Calculated properties

- AsTaO₄ (space group Cmmm): PBEsol theoretical minimum direct energy gap 0.996 eV
- ordered ZnS₀.₅Se₀.₅ (space group P-4m2), under uniaxial strain of -0.5% in the [100] direction: HSE06@PBE theoretical minimum direct energy gap 2.724 eV
- SiO2 (space group P6222): r2SCAN theoretical minimum direct energy gap 6.328 eV [observed: SiO2 (P42/mnm): optical gap = 8.75 eV (single crystal, 290 K, optical absorption threshold)]
- GeBrI, sheet: HSE06@PBE theoretical minimum direct energy gap 3.510 eV
- ordered Ba₂Zr₀.₅Ti₀.₅SnO₆ (space group I4/mmm), (100) plane strained biaxially by +2%, remaining dimensions unchanged: r2SCANh theoretical minimum direct energy gap 3.155 eV
- Ba₂ZrPbO₆ (space group P4/mmm), +1.5% biaxial strain parallel to (001): PBEsol (remark: doubtful: the gap is so narrow that the bands may be crossed or inverted) theoretical minimum direct energy gap 0.441 eV
- Ta₃SbO₁₀ (space group Pm), under uniaxial strain of +2.25% in the [010] direction: HSE06@PBE theoretical minimum direct energy gap 2.724 eV
- lanthanum copper oxytelluride (space group P4/nmm): PBE theoretical minimum direct energy gap 1.114 eV [observed: band gap = 2.31 eV (P4/nmm, 298 K, bulk)]